Formula & Space group & Case & Theory & Result & observed \\
\hline
GeSSe & I212121 & - & PET-OMAD-S (machine-learned potential) & shear modulus (VRH average) 13.29 GPa; aggregate Young's modulus Y (VRH) 32.27 GPa; Poisson's ratio (Voigt–Reuss–Hill average) 0.214; longitudinal wave velocity of the polycrystalline aggregate 2.990 km s⁻¹; transverse wave speed c$_T$ in a polycrystalline solid 1.803 km s⁻¹; Debye characteristic temperature from elastic data 203.3 K & - \\
eta-Mn$_3$N$_2$ & - & (001) in-plane biaxial strain of +3%, no out-of-plane cell relaxation & TM & D(E) averaged from about 0.4 eV below to about 0.4 eV above E$_F$ 0.387 states/eV per atom; largest atomic spin magnetic moment 3.551 μB & unstrained Mn3N2 (I4/mmm): ordered moment 3.4 μB (for Mn, 11 K, neutron powder diffraction) \\